DFT-PBEsol run on FeMnNi₉Pt [Amm2, orthorhombic] finished: volume = 11.1 Å³ per atom
PET-MAD-S 1.6 (machine-learned potential) run on AuY₂Zn [Fm3̄m, cubic] finished: volume = 22.8 Å³ per atom
DFT-r2SCAN run on MoTa₂W₄ [Cm, monoclinic] finished: volume = 16.3 Å³ per atom
PET-OMAD-S (machine-learned potential) run on AsCuGa₂Se₂ [Cmc2₁, orthorhombic] finished: volume = 22.2 Å³ per atom
DFT-PBEsol run on AlGaMgSe₃Te [P1, triclinic] finished: volume = 26.7 Å³ per atom
PET-OMat-S (machine-learned potential) run on Co₃NiSi₄Ti₄ [Pm, monoclinic] finished: volume = 13.1 Å³ per atom
DFT-r2SCAN run on GeRh₆Sn₂Ti₃ [Immm, orthorhombic] finished: volume = 15.0 Å³ per atom
DFT-PBEsol run on Fe₅GeSi₂ [I4/mmm, tetragonal] finished: volume = 10.6 Å³ per atom
r2SCAN+rVV10 run on CaGeMg [Pnma, orthorhombic] finished: volume = 22.9 Å³ per atom
DFT-r2SCAN run on Ba₄Ga [I4/m, tetragonal] finished: volume = 51.0 Å³ per atom
EAM (force field) run on Ta5WMo6 [Immm] finished: volume = 16.6 Å³ per atom
MACE-MPA-0 (machine-learned potential) run on Ta2PdNiSi4 [Pm] finished: volume = 14.6 Å³ per atom
DFT-PBEsol run on Bi₂SSe₂ [Pnma, orthorhombic] finished: volume = 26.1 Å³ per atom
DFT-r2SCAN run on AuCu₆In₂ [C2/m, monoclinic] finished: volume = 14.3 Å³ per atom
PET-OMAD-S (machine-learned potential) run on AgGaIn₂Sc₄ [R3̄m, rhombohedral] finished: volume = 20.2 Å³ per atom
PET-OMAD-S (machine-learned potential) run on AgAl [P4/nmm, tetragonal] finished: volume = 16.3 Å³ per atom [observed: AgAl (R-3m): volume = 17.18 Å³/atom (diffraction)]
DFT-PBEsol run on ordered Ga₀.₇₅Al₀.₂₅As [Fmm2, orthorhombic] finished: volume = 22.7 Å³ per atom
DFT-PBEsol run on HgN2 [C2/m] (remark: doubtful) finished: volume = 25.6 Å³ per atom
PET-OMAD-S (machine-learned potential) run on ordered Sc₀.₅In₀.₅N [Pmc2₁, orthorhombic] finished: volume = 14.8 Å³ per atom
DFT-r2SCAN run on CaZrN2 [Imma] finished: volume = 13.1 Å³ per atom
DFT-HSE06 run on Be6Hg2MgZn3Te12 [Cm] finished: volume = 26.9 Å³ per atom
DFT-PBEsol run on AgGaMg₂S₄ [I4̄2m, tetragonal] finished: volume = 21.7 Å³ per atom
DFT-r2SCAN run on Hg₂MgS₃ [Cm, monoclinic] finished: volume = 24.8 Å³ per atom
DFT-PBEsol run on MnO₄Sb [P2/c, monoclinic] finished: volume = 10.8 Å³ per atom